Calculated properties

We ran r2SCAN meta-GGA on InAu2Hf [P4/mmm] and found that its volume is 19.6 Å³/atom. When InAu2Hf (Fm-3m) is measured, the volume is 17.28 Å³/atom (diffraction).
We ran PET-OMat-S (machine-learned potential) on SrNaSeCl [R3m] and found that its elastic constant C44 is 2.24 GPa, its Poisson's ratio (Hill average) is 0.383, its longitudinal speed of sound in a polycrystal is 2.924 km/s, its transverse speed of sound in a polycrystal is 1.272 km/s and its elastic Debye temperature is 138.9 K.
We ran rigid-ion Morse (force field) on alumina [Cmc21] (under biaxial strain of +1% in the (001) plane) and found that its energy relative to the unstrained cell is 1.107 meV/atom and its mean in-plane stress, positive in tension is 1.540 GPa.
When CoYH6 [R-3m] is calculated with WC, the mean electron effective mass is 0.69 m_e.